Calculated properties

When ordered Ge₀.₅Si₀.₅C in P-4m2 is calculated with MACE-MPA-0 (machine-learned potential) (remark: without LO-TO splitting), the highest Γ-point phonon frequency is 733 cm⁻¹.
We ran AIREBO (force field) on a sheet of C (uniaxial ΔL/L0 = +1% along the in-plane direction orthogonal to a shortest lattice vector) (remark: without LO-TO splitting) and found that its highest Γ-point phonon frequency is 1788 cm⁻¹.
When wurtzite CuCl (uniaxial [1-100] strain of -0.8%) is calculated with GFN1-xTB (tight binding) (remark: without LO-TO splitting), the highest Γ-point phonon frequency is 256 cm⁻¹. Experiment gives unstrained CuCl (F-43m) a highest zone-centre phonon of 173 cm⁻¹ (single crystal, 80 K, Raman).
When ordered Cd₀.₅Mg₀.₅S in P3m1 is calculated with PET-OMat-S (machine-learned potential) (remark: without LO-TO splitting), the highest Γ-point phonon frequency is 316 cm⁻¹.
When cubic BN (uniaxial [111] strain of -3%) is calculated with GFN1-xTB (tight binding) (remark: without LO-TO splitting), the highest Γ-point phonon frequency is 1083 cm⁻¹. Experimentally, unstrained BN (zinc blende, F-43m) has a highest zone-centre phonon of 1055 cm⁻¹ (UV Raman).
When ZrSi5C6 in P3m1 is calculated with PET-OMat-S (machine-learned potential) (remark: without LO-TO splitting), the highest Γ-point phonon frequency is 880 cm⁻¹.
We ran r2SCAN+rVV10 on BAs in P6₃/mmc (+1% biaxial strain parallel to (0001)) (remark: without LO-TO splitting) and found that its highest Γ-point phonon frequency is 806 cm⁻¹. When unstrained BAs (zinc blende, F-43m) is measured, the highest zone-centre phonon is 698 cm⁻¹ (single crystal, 294 K, Raman spectroscopy).
We ran PET-OMat-S (machine-learned potential) on SbAsV₂O₈ in P1 (remark: without LO-TO splitting) and found that its highest Γ-point phonon frequency is 876 cm⁻¹.
We ran PET-OMAD-S (machine-learned potential) on Mg₃SeTe₂ in P3m1 (remark: without LO-TO splitting) and found that its highest Γ-point phonon frequency is 294 cm⁻¹.
When ordered Sn₀.₁Ge₀.₉ in Imm2 is calculated with PBE+D3 (remark: without LO-TO splitting), the highest Γ-point phonon frequency is 267 cm⁻¹.
When ordered Cd₀.₅Hg₀.₅Te in P3m1 is calculated with PET-OMAD-S (machine-learned potential) (remark: without LO-TO splitting), the highest Γ-point phonon frequency is 143 cm⁻¹.
We ran DFT-PBEsol on ZnAl2S4 in Fd-3m (remark: without LO-TO splitting) and found that its highest Γ-point phonon frequency is 443 cm⁻¹.